Computed values

formula	symmetry	case	theory	remark	result	measured
trigonal Sc₂Se	P3̄m1, no. 164	neutral Oᵢ, supercell size: 27 atoms, reference: pure elements	r2SCAN	-	E_form -5.82 eV	-
trigonal CsInVCl₆	P312, no. 149	neutral vanadium interstitial, supercell size: 27 atoms, reference: pure elements	SevenNet-0 (machine-learned potential)	not the ground state; doubtful	E_form 0.22 eV	-
La2FeCoCGe2	Cm	(010) surface, 10.1 Å film	PBEsol	-	workfunction 3.78 eV	-
Ba3GeO	Pnma	-	HSE06	-	calculated band-gap energy 0.70 eV	band gap = 0.58 eV (orthorhombic inverse perovskite, ceramic, 300 K, diffuse reflectance)
triclinic Hf₅N₂	P1̄, no. 2	Ti_Hf (site 3 of 3), on 1 of 20 sublattice sites	r2SCAN	-	unit-cell edge length a 5.471 Å; cell parameter along the b axis 6.079 Å; cell length c 7.608 Å; average of the 3 shortest interatomic distances from the doping site 2.166 Å; relative variation of the volume per atom -1.007 %	-
monoclinic Mo₂SeTe₃	P2/m, no. 10	-	MS-PBEl	-	electron effective mass m* 0.57 m₀	-
hexagonal LaPdGa	P6̄m2, no. 187	Pt_Pd, x_Pt = 8.33%	r2SCAN	-	unit-cell edge length a 4.466 Å; cell length c 3.998 Å; average of the 3 shortest interatomic distances from the doping site 2.576 Å; relative variation of the volume per atom 0.053 %	-
cubic FeCo₃N₄	P4̄3m, no. 215	-	TM	doubtful: the cell and its end members may not have kept one structure	mixing energy relative to CoN and FeN in the F4̄3m structure -13.01 meV per atom	-
Ti4Co3	P63/m	-	MEAM (force field)	-	elastic stiffness c44 67.63 GPa; ν (Hill average) 0.315; longitudinal sound velocity v_l (polycrystalline) 6.072 km/s; aggregate shear-wave velocity V_S 3.155 km/s; Debye characteristic temperature from elastic data 441.6 K	-
chalcopyrite copper indium telluride	-	Bi_Te, x_Bi = 12.5%	HSE06	-	calculated largest energy gap near the Fermi level 0.349 eV; calculated E_LUMO − E_HOMO 0.000 eV	undoped CuInTe2 (I-42d): band gap = 1.06 eV
tetragonal RuPd₂NiGe₂	P4₂/nmc, no. 137	-	PET-OMat-S (machine-learned potential)	-	formation energy per atom -0.32 eV/atom	-
(100)-oriented tetragonal HfCrN surface	P4/nmm, no. 129	thickness t = 4.6 Å	r2SCAN	doubtful	workfunction 3.77 eV	-